Computed values

Within PBEsol, half-Heusler TiPtGe (F-43m, #216) is found to have a calculated smallest direct gap of 1.799 eV.

Within PBEsol, hexagonal As1 Li3 (P6_3/mmc, #194) (ε_[0001] = +2%, uniaxial) is found to have a calculated smallest direct gap of 1.551 eV.

Within HSE06@PBE, alpha-MgH2 (at 5 GPa) is found to have a calculated smallest direct gap of 6.052 eV.

Within HSE06@PBE, trigonal B1 Ga1 P1 Sb1 (P3m1, #156) (at 3 GPa) is found to have a calculated smallest direct gap of 1.657 eV.

When In0.5Al0.5P (zincblende random alloy, F-43m) is measured, the smallest direct gap is 2.6 eV (film, low-temperature optical absorption). InAlP2 (P-4m2) (+1.6% uniaxial strain along [110]) was studied in WC, where its calculated smallest direct gap equals 1.603 eV.

When unstrained In0.5Ga0.5P (alloy, F-43m) is measured, the band gap is 1.9 eV (298 K, direct, random alloy (disordered Ga/In)). CuAu-ordered In0.5Ga0.5P (biaxial ε∥ = -1.5%, (001) plane) was studied in HSE06@PBE, where its calculated smallest direct gap equals 1.841 eV.

Experiment gives BeO (P63mc) a band gap of 10.4 eV. wurtzite BeO (P6_3mc, #186) was studied in PBE, where its calculated smallest direct gap equals 7.723 eV.

tetragonal Al1 As1 In2 P2 (I-4m2, #119) (using the In2GaP2As cell parameters) was studied in vdW-DF-C09, where its calculated smallest direct gap equals 0.888 eV.

In experiments on MgF2 (P42/mnm), the optical gap is 11.8 eV (single crystal, approximate one-photon absorption edge). rutile MgF2 was studied in PBE0@PBE, where its calculated smallest direct gap equals 10.14 eV.

Experiment gives NaRhO2 (R-3m) a band gap of 1.8 eV (298 K, UV-vis diffuse reflectance). O3-NaRhO2 was studied in GLLB-SC, where its calculated smallest direct gap equals 2.816 eV.

Within r2SCAN, cubic perovskite CsHgF3 (Pm-3m, #221) (at 10 GPa) is found to have a calculated smallest direct gap of 4.128 eV.

In experiments on BP (F-43m), the smallest direct gap is 4.25 eV (film, photo- and electroreflectance). zinc-blende BP (F-43m) was studied in GW (G0W0@PBE), where its calculated smallest direct gap equals 4.289 eV.